Computed values

crystal  space group  case  observed  functional  remark  result
cubic CaLaCd2  Fm-3m  neutral Ca antisite on the La site (Ca_La), 32 atoms per supercell, pure elements as reference  -  WC  doubtful: it includes the strain energy of another functional's geometry  defect formation energy 0.08 eV
orthorhombic Pt2GeSi (100)  Pmma  d_slab = 9.9 Å  -  r2SCAN meta-GGA  -  γ_surf 0.63 J m⁻²
trigonal Al6GaBAs8  P3m1  -  -  GFN1-xTB (tight binding)  doubtful: the cell and its end members may not have kept one structure  Al3GaAs4–Al3BAs4 mixing energy (P3m1 endmembers as reference) 10.15 meV atom⁻¹
rhombohedral Li2TaNbO6  R3  Ti on the Ta site (Ti_Ta), 1 in every 4 substituted  -  DFT (PBEsol)  -  energy of substitution 2.41 eV
orthorhombic cobalt ditelluride  Pnnm  neutral C interstitial (C_i), 24-atom supercell, Te-rich conditions  -  DFT (PBEsol)  -  defect formation energy 4.06 eV
cubic CaMg3F8  Pm-3m  -  -  DFT (PBEsol)  -  highest Γ-point phonon frequency of the simulation cell 473.2 cm⁻¹
delafossite silver chromite (10-10)  R-3m  d_slab = 4.4 Å  -  DFT (PBE)  not the ground state  largest atomic spin magnetic moment 3.384 μB
K2PdCl6  Fm-3m  -  -  revPBE  -  computed largest spacing between adjacent energy levels near the Fermi level 3.862 eV; computed energy gap between occupied and unoccupied states 1.226 eV
orthorhombic rubidium trisulfide (100)  Cmc21  d_slab = 14.7 Å  -  PBE+D3(BJ)  -  IP 4.52 eV
monoclinic Bi4S4ICl3  Pm  -  -  SevenNet-0+D3(BJ) (machine-learned potential)  -  Voigt–Reuss–Hill shear modulus 8.27 GPa; Hill-averaged Young's modulus 22.12 GPa; highest Γ-point phonon frequency of the simulation cell 272.0 cm⁻¹; BiSCl–BiSI mixing energy (Pnma endmembers as reference) 7.530 meV atom⁻¹; isotropic Poisson ratio (VRH) 0.338
CuPt-ordered InGaSb2  R3m  (11-20) surface, 4.5 Å film  -  DFT (PBE)  -  electron affinity 3.82 eV
tetragonal CdHgTe2  P-4m2  -  -  PBEsol+D3(BJ)  doubtful: so small a gap may close between the k-points  computed bandgap 0.04 eV
trigonal ScInCS  P3m1  neutral In-site vacancy (V_In), 36 atoms per supercell, pure elements as reference  -  DFT (PBEsol)  -  defect formation energy 3.97 eV
B33 HfNi (001)  Cmcm  d_slab = 8.0 Å  -  SevenNet-l3i5 (machine-learned potential)  -  γ_surf 1.47 J m⁻²
trigonal Rb5CuSe3  P31m  Sb on the Se site (Sb_Se), 1 in every 9 substituted  -  PBE+D3(BJ)  -  net spin magnetisation per cell 1 μB; largest atomic spin magnetic moment 0.481 μB
NiSi2  Fm-3m  (110) surface, 11.4 Å film  -  DFT (PBEsol)  -  electronic density of states near the Fermi level (within about 0.2 eV) 0.263 states/eV per atom
Pt3PdSi4  Pm  neutral Pd-on-Si antisite (site 3 of 4), 32-atom cell, from the pure elements  -  DFT (PBEsol)  doubtful  defect formation energy 0.27 eV
tetragonal Ag3ClF2  I4/mmm  -  -  SCAN  -  computed bandgap 0.30 eV
SnGeO4  Pmn21  (100) surface, 4.6 Å film  -  PBEsol+D3(BJ)  -  electron affinity 6.65 eV
hexagonal tungsten mononitride (10-10)  P63mc  d_slab = 5.0 Å  -  DFT (PBEsol)  -  γ_surf 1.41 J m⁻²
ferroelectric lithium niobate  -  -  volume = 10.62 Å³/atom (293 K, diffraction)  PET-OMat-S (machine-learned potential)  -  volume per atom 11.1 Å³/atom
orthorhombic TiWGe2Si2  F222  -  -  SevenNet-0 (machine-learned potential)  -  volume per atom 14.8 Å³/atom
Sb  -  (0001) film, about 7 Å thick  -  WC  -  work function Φ 4.36 eV
HfSnSe4  -  freestanding sheet  -  r2SCAN meta-GGA  -  work function Φ 6.19 eV
AlAs  -  (110) film, about 14 Å thick, with Sb for the outermost As  -  DFT (PBE)  -  electron affinity 4.43 eV
hexagonal NbSiC2  P63mc  neutral C antisite on the Si site (C_Si), supercell of 32 atoms  -  vdW-DF-C09  -  electronic density of states near the Fermi level (within about 0.4 eV) 0.387 states/eV per atom
monoclinic Ga8Se7S  Cm  freestanding sheet, 1-layer  -  PBE+D3(BJ)  -  avg. NN distance rNN 2.446 angstrom; out-of-plane distance between the outermost atoms 4.859 angstrom; a-axis length 7.513 angstrom
Li2AgIn  F-43m  (110) surface, 6.9 Å film  -  DFT (PBEsol)  -  γ_surf 0.87 J m⁻²
orthorhombic sodium telluride (010)  Pnma  d_slab = 7.2 Å  -  DFT (PBE)  -  electron affinity 2.94 eV
Si2CGe  R3m  -  -  DFT (PBE)  -  a-axis length 3.459 angstrom; unit-cell edge length c 17.95 angstrom; mass density 3.772 g/cm3; avg. NN distance rNN 2.050 angstrom; minimum interatomic distance 1.918 angstrom
Ti2CSn MAX phase  P63/mmc  neutral Ti vacancy, 32-atom cell, from the pure elements  -  MACE-MPA-0 (machine-learned potential)  -  defect formation energy 4.02 eV
tetragonal Co2Sb  P4/nmm  -  -  DFT (PBEsol)  -  a-axis length 3.713 angstrom; unit-cell edge length c 6.003 angstrom; mass density 9.613 g/cm3; avg. NN distance rNN 2.478 angstrom; minimum interatomic distance 2.443 angstrom